First-principles data

crystal  space group  case  lab value  theory  remark  result
rock-salt InTe  -  -  -  r2SCAN+rVV10, harmonic  -  zone-centre transverse optical phonon frequency 87.4 cm-1
yellow-phase CsPbI3  -  using the r2SCAN-rVV10 relaxed structure  -  HISS  -  computed bandgap 3.41 eV
α-SrSiO3  -  -  volume = 14.92 Å³/atom (293 K, diffraction)  HSE06  -  average volume per atom 15.0 Å^3/atom
chalcopyrite AgGaS2  I-42d  -  formation enthalpy = -302.8 kJ/mol (298 K, EMF)  r2SCAN+D3  -  formation energy from the elements -0.63 eV per atom
monoclinic LiN3  C2/m  -  -  PBE  -  computed bandgap 3.64 eV
α-Al2O3  R-3c  -  shear modulus = 162 GPa (corundum), Young's modulus = 390 GPa (99.5% Al2O3 ceramic), Poisson's ratio = 0.22 (ceramic, sintered), C11 = 497 GPa (sapphire, single crystal), C12 = 162.8 GPa (trigonal (rhombohedral), single crystal), C13 = 115 GPa (sapphire (corundum), 298 K)  PBE  -  G_iso 145 GPa; polycrystalline elastic modulus E 360 GPa; polycrystalline Poisson's ratio ν 0.239; c11 448 GPa; c12 149 GPa; c13 107 GPa
orthorhombic FeSi2  Cmce  -  volume = 12.54 Å³/atom (diffraction)  r2SCAN+rVV10  -  average volume per atom 12.2 Å^3/atom
hexagonal YNiAl  P-62m  -  -  r²SCAN  -  formation energy from the elements -0.60 eV per atom
B1 CaS  -  -  -  revPBE  of the electrons alone, at long wavelengths  refractive index 2.20; refractive index anisotropy (Δn) 0.000
cubic CsPbCl3  Pm-3m  on the r2SCAN+rVV10 structure  -  r2SCAN0  -  computed bandgap 3.55 eV
orthorhombic BaMgF4  Cmc21  using the r2SCAN-rVV10 relaxed structure  refractive index = 1.4436 (single crystal, at 1064.2 nm, least principal value, 298 K)  r²SCAN  of the electrons alone, at long wavelengths  refractive index 1.50; refractive index anisotropy (Δn) 0.0267
monoclinic LaPO4  -  -  bulk modulus = 125 GPa (single crystal, high-pressure single-crystal X-ray diffraction)  BEEF-vdW, Reuss's bound, as under hydrostatic pressure  -  compression modulus 96 GPa
cubic SnTe  -  -  zone-centre TO phonon = 3.2 meV, or 25.8 cm⁻¹ (rock salt, 4 K)  optB88-vdW  negative for an imaginary frequency, so the structure is unstable in this method  zone-centre transverse optical phonon frequency -50.5 cm-1
anti-CdCl2-type Y2C  -  -  a = 3.617, c = 17.96 Å (anti-CdCl2 type)  r2SCANh  -  a 3.619 angstrom; c-axis lattice parameter 18.404 angstrom
cubic NaClO3  -  -  C44 = 11.74 GPa (298 K, ultrasonic pulse superposition)  LAK  -  c33 74.0 GPa; c44 15.3 GPa; c66 15.3 GPa
CoSn-type RhPb  -  -  a = 5.678, c = 4.428 Å (diffraction)  r2SCAN0  -  a 5.649 angstrom; c-axis lattice parameter 4.419 angstrom
α-Fe  -  -  ordered moment = 2.2 μB (for Fe, polarized neutron diffraction)  revPBE  -  Fe spin magnetic moment ms 2.27 μ_B
orthorhombic Li2GeO3  Cmc21  -  refractive index = 1.73 (orthorhombic, at 589 nm, single value)  LDA  of the electrons alone, at long wavelengths  refractive index 1.76; refractive index anisotropy (Δn) 0.0418
α-Fe2O3  R-3c  -  saturation moment per atom = 0.002 μB (α (hematite), in a saturating field, along perpendicular to [111], weak ferromagnetic moment of canted antiferromagnet)  r2SCAN+D4  in its own antiferromagnetic order  magnetic moment 0.00 μ_B/atom
ScAlO3 perovskite  Pnma  -  -  rev-vdW-DF2  -  formation energy from the elements -3.48 eV per atom
cubic FeO  Fm-3m  -  -  r2SCAN+D4  in its own antiferromagnetic order  magnetic moment 0.00 μ_B/atom
cubic Eu  Im-3m  -  Eu (bcc, Im-3m): shear modulus = 7.9 GPa (300 K), Young's modulus = 18.2 GPa (298 K), Poisson's ratio = 0.152  PBE0  -  G_iso 10.4 GPa; polycrystalline elastic modulus E 24.6 GPa; polycrystalline Poisson's ratio ν 0.182
Ruddlesden-Popper Sr2TiO4  I4/mmm  on the r2SCAN structure  band gap = 3.52 eV (powder, 295 K, diffuse reflectance)  DD-RSH-CAM with spin-orbit coupling  -  computed bandgap 4.83 eV
orthorhombic LuNiSi3  Cmmm  -  -  PBE+D3  -  a 3.851 angstrom; b-axis length 20.723 angstrom; c-axis lattice parameter 3.842 angstrom
monoclinic Na3AlF6  P21/c  -  volume = 11.72 Å³/atom (diffraction)  RPBE  -  average volume per atom 13.1 Å^3/atom
NaCl-type CsH  -  -  -  RPBE  -  c33 14.9 GPa; c44 5.9 GPa; c66 5.9 GPa
cerussite (PbCO3)  -  -  a = 6.141, b = 5.179, c = 8.492 Å (diffraction, on the paper's own axes)  B3LYP  -  a 6.342 angstrom; b-axis length 5.236 angstrom; c-axis lattice parameter 8.576 angstrom
K4Ge(P2S6)2  C2/c  -  -  LAK  -  a 12.272 angstrom; b-axis length 7.853 angstrom; c-axis lattice parameter 23.319 angstrom; ∠(a, c) 100.07 deg
CoGa2O4  Imma  -  -  r2SCAN+rVV10  in its own antiferromagnetic order  magnetic moment 0.00 μ_B/atom
tetragonal OsAl2  I4/mmm  -  -  SCAN  -  average volume per atom 13.6 Å^3/atom
orthorhombic Ag2Nb(S2)(P2S6)  Pnma  single point on the r2SCAN geometry  -  B3LYP  -  computed bandgap 3.06 eV
C15 SmRh2  -  -  formation enthalpy = -197 kJ/mol, or -0.679 eV per atom (by direct synthesis calorimetry)  r2SCAN-L  -  formation energy from the elements -0.71 eV per atom